Simulation summary

Compound & Symmetry & System & experiment & Method & Remark & Cell volume per atom [A^3/atom] \\
\hline
PdGe (palladium monogermanide) & No. 63 & - & PdGe (Pnma): volume = 15.75 Å³/atom (diffraction) & LAK & - & 18 \\
Co4Zn3Sn & I4/mmm & - & - & hybrid DFT (HSE06) & - & 12 \\
GaAsO4 (gallium orthoarsenate) & No. 14 & - & GaAsO4 (P3121): volume = 13.61 Å³/atom (173 K, diffraction) & DFT (PBEsol) & - & 10 \\
W2MoSe6 & No. 187 & - & - & r2SCAN+D3(BJ) & - & 21 \\
Ba4Pt2AuZn & No. 187 & +2.4% biaxial strain parallel to (11-20) & - & DFT (r2SCAN) & - & 41 \\
LaHg2Zn & No. 225 & - & - & BLYP & - & 27 \\
Sr3Mg2P4 & C2/m & - & - & vdW-DF2 & - & 26 \\
Y4PdAl3 & Pmm2 & - & - & DFT (r2SCAN) & - & 24 \\
Mg4NiRhCo2Sb4 & No. 23 & - & - & PET-OMat-S (machine-learned potential) & - & 19 \\
Au3In2 & No. 166 & - & - & r2SCAN-L & - & 23 \\
FePd6Pt & No. 123 & - & - & DFT (PBEsol) & - & 14 \\
TaNbSi3C5 & P3m1 & +1% uniaxial strain along [1-100] & - & SevenNet-0 (machine-learned potential) & - & 12 \\
Lu6WO12 & No. 148 & - & - & PET-OMat-S (machine-learned potential) & - & 13 \\
Ti3VN4 & No. 65 & - & - & GFN1-xTB (tight binding) & - & 9 \\
AgIn2F7 & No. 166 & [0001] axis strained uniaxially by -1.5% & - & PET-OMAD-S (machine-learned potential) & - & 13 \\
YCrFeCoC & No. 47 & -1.5% biaxial strain parallel to (001) & - & PET-OMat-S (machine-learned potential) & - & 12 \\
Ti5Te4 & I4/m & at 0.5 GPa & Ti5Te4 (I4/m) at ambient pressure: volume = 21.65 Å³/atom (diffraction) & DFT-LDA & - & 20 \\
MnCoPd2 & C2/m & - & - & DFT-LDA & - & 13 \\
La2Y2PtCu3 & No. 25 & Pmm2 ordering, 75% unlike pairs & - & MACE-MPA-0 (machine-learned potential) & - & 24 \\
Bi3S3O2 & No. 139 & - & volume = 20.31 Å³/atom (diffraction) & r2SCAN+D3(BJ) & - & 21 \\
GeSn6C & No. 160 & - & - & GFN1-xTB (tight binding) & - & 28 \\
CrN (chromium mononitride) & No. 139 & -1% biaxial strain parallel to (110) & unstrained CrN (Fm-3m): volume = 8.92 Å³/atom (diffraction) & DFT (PBEsol) & - & 8 \\
Mg3YTe4 & Cmmm & - & - & DFT-LDA & - & 26 \\
Ru3Ge4 & No. 166 & - & - & DFT (r2SCAN) & - & 16 \\
1T-niobium diselenide & - & - & NbSe2 (P-6m2): volume = 21.56 Å³/atom (diffraction) & optB88-vdW & - & 23 \\
HgCoC4N4Se4 & No. 82 & +1.6% biaxial strain parallel to (001) & unstrained HgCoC4N4Se4 (I-4): volume = 21.00 Å³/atom (213 K, diffraction) & DFT (r2SCAN) & doubtful: it relaxed to a cell whose proportions differ from the given one's by over 8% & 22 \\
HfTaW2C4 & C2/m & -0.8% biaxial strain in the (001) plane & - & DFT (r2SCAN) & - & 11 \\
BiSbTe3 & No. 12 & - & - & r2SCAN+D3(BJ) & - & 34 \\
Cd8SeS3Te4 & Pm & at 4 GPa & - & PET-MAD-S 1.6 (machine-learned potential) & - & 28 \\
ordered Sr2Ir2GaSi0.5Ge0.5 & No. 107 & [100] axis strained uniaxially by +2.4% & - & DFT (r2SCAN) & - & 24 \\
Sc2PdZn & Fm-3m & - & - & DFT (PBEsol) & - & 18 \\
AuSbS2 & No. 62 & P = 3 GPa & - & hybrid DFT (HSE06) & - & 22 \\